When CdPbGeO4 in Pmc2_1 is calculated with LDA, the ΔHf is -1.1 eV atom⁻¹. We ran MEAM (force field) on MoPt2 in Immm (uniaxial strain ∥ [100]: -1.5%) and found that its volume per atom is 15 A^3/atom. In the lab, unstrained MoPt2 (Immm) shows a volume of 15.06 Å³/atom (diffraction). When VMoNbS6 in Cm ((001) biaxial strain, ε = -1%) is calculated with MGGAC, the calculated Eg is 0.0 eV. We ran PBEsol+DMFT on Sr2RuGaN in P4/mmm and found that its max. long-lived d moment (PM state) is 0.106 μB, its largest instantaneous d-shell magnetic moment is 1.508 μB and its quasiparticle mass enhancement is 1.081. When CdZn2S3 in I-4m2 (+3% biaxial strain parallel to (001), zero out-of-plane strain) is calculated with PET-MAD-S 1.6 (machine-learned potential), the E_strained − E_unstrained is 16.44 meV/atom and the mean in-plane stress σ∥ (positive = tensile) is 3.875 GPa. When TiNiPd2 in P4/mmm is calculated with GGA-PBEsol (remark: without LO-TO splitting), the highest-frequency Γ mode without LO–TO splitting is 234 cm⁻¹. When Ca3Ga2O6 in I4/mmm is calculated with AM05, the reciprocal of the direction-averaged inverse hole effective mass is 1.046 m₀. We ran PBEsol+SOC on YbLuCo4 in I-4m2 (remark: 4f moments left out) and found that its magnetization M is 0.7 Bohr magnetons per atom. We ran HSEsol on Hf2ZrTe5Se in Cm and found that its calculated Eg is 0.0 eV. We ran r²SCAN on TiPt2Se6 in P-3m1 and found that its D(E) averaged from about 0.2 eV below to about 0.2 eV above EF is 0.192 states/eV per atom. When ordered Sr0.5Ca0.5ZnTeO5 in C2 is calculated with SevenNet-0 (machine-learned potential), the ΔHf is -1.8 eV atom⁻¹. We ran revTPSS on CdSn4Te5 in I4/mmm (remark: doubtful: it includes the strain energy of another functional's geometry) and found that its ΔHf is -0.3 eV atom⁻¹. When Pt2AgIn in P4/mmm is calculated with PET-OMat-S (machine-learned potential), the bulk elastic modulus is 151 GPa. We ran LDA on Sn2ZrF8 in C2/m and found that its reciprocal of the direction-averaged inverse hole effective mass is 1.024 m₀. When epsilon-Mn4N (uniaxial strain ∥ [001]: +0.5%) is calculated with LDA, the magnetization M is 2.2 Bohr magnetons per atom. In the lab, unstrained Mn4N (Pm-3m) shows a saturation moment per atom of 0.194 μB. When ordered Ga0.25Al0.75N in P-43m ((001) biaxial strain, ε = +0.75%) is calculated with HSE, the calculated Eg is 4.6 eV. Experimentally, Ga0.25Al0.75N (alloy, P63mc) has a band gap of 5.2 eV (film, doped, 295 K, photoluminescence). We ran rSCAN on AgPtNiZn in I-4m2 (on the lattice of MgPtNiZn) and found that its magnetization M is 0.0 Bohr magnetons per atom. We ran GGA-PBEsol on KTaO3 in Pm-3m (-1.5% biaxial strain in the (110) plane) and found that its lowest Γ-point phonon frequency excluding acoustic modes (imaginary reported as negative) is 62.82 cm⁻¹. We ran r²SCAN on TlHfS2Cl in P2_1/m (uniaxial strain ∥ [010]: +3%) and found that its length of lattice vector a is 8.346 angstrom, its b-axis length is 3.810 angstrom, its lattice parameter c is 8.812 angstrom, its density is 5.929 g/cm^3, its mean nearest-neighbour distance is 2.631 angstrom and its minimum first-shell coordination distance d_min of S is 2.518 angstrom. When InGa2P3 in I-4m2 ((001) biaxial strain, ε = -2.4%) is calculated with PET-OMat-S (machine-learned potential), the E_strained − E_unstrained is 9.386 meV/atom and the mean in-plane stress σ∥ (positive = tensile) is -2.851 GPa. We ran GGA-PBEsol on CsRb2Na3As2 in R-3m (remark: doubtful: the gap is so narrow that the bands may be inverted) and found that its reciprocal of the direction-averaged inverse hole effective mass is 1.238 m₀. When Y2Ru4Ge2AsP in Amm2 is calculated with SOGGA, the volume per atom is 17 A^3/atom. When Sc4As3Se in Cmmm (lattice fixed to that of Sc4Sb3Se) is calculated with rev-vdW-DF2, the calculated Eg is 0.0 eV. When AgCuAl2 in Cmme (lattice fixed to that of IrCuAl2) is calculated with r²SCAN, the D(E) averaged from about 0.2 eV below to about 0.2 eV above EF is 0.292 states/eV per atom.